Compound & Space group & Functional & Remark & Formation energy [eV per atom] & measured \\
\hline
SnBiTe₃ & R-3, rhombohedral & rVV10 & - & -0.16 & - \\
chalcopyrite copper gallium sulfide & - & PET-OMat-S (machine-learned potential) & - & -0.58 & - \\
CsCd₄As₃ & P4/mmm, tetragonal & SCAN+rVV10 & - & -0.30 & - \\
H₂InF₅ & P1, triclinic & rVV10 & - & -2.03 & - \\
Ti3W3Al2C4 & P-3m1 & PET-MAD-S 1.6 (machine-learned potential) & - & -0.42 & - \\
MoCu6Zn & P4/mmm & PBEsol & - & 0.18 & - \\
ordered Al₀.₅Ga₀.₅As₀.₅Sb₀.₅ & Cc, monoclinic & LDA & - & -0.28 & - \\
Ga₃BAs₂Sb₂ & Pmm2, orthorhombic & r²SCAN & - & -0.07 & - \\
wurtzite gallium antimonide & - & r²SCAN & - & -0.22 & GaSb (F-43m): formation enthalpy -45.91 kJ/mol, or -0.2379 eV/atom (298 K, tin solution calorimetry) \\
RuCuIr2 & Fm-3m & LDA & doubtful & 0.45 & - \\
TiSiC2 & P3m1 & WC & - & -0.13 & - \\
MgLaAu₂Zn₂ & P-3m1, trigonal & PBEsol & - & -0.55 & - \\
TaW2MoAs4 & Amm2 & LDA & - & -0.22 & - \\
KTaN₂ & I-42d, tetragonal & PET-MAD-S 1.6+D3(BJ) (machine-learned potential) & - & -1.17 & - \\
Ga₂GeSb₂Te₇ & P-3m1, trigonal & LDA & doubtful: it includes the strain energy of another functional's geometry & -0.12 & - \\
Ca₂RhCuN & P4/mmm, tetragonal & PET-OMat-S (machine-learned potential) & - & -0.48 & - \\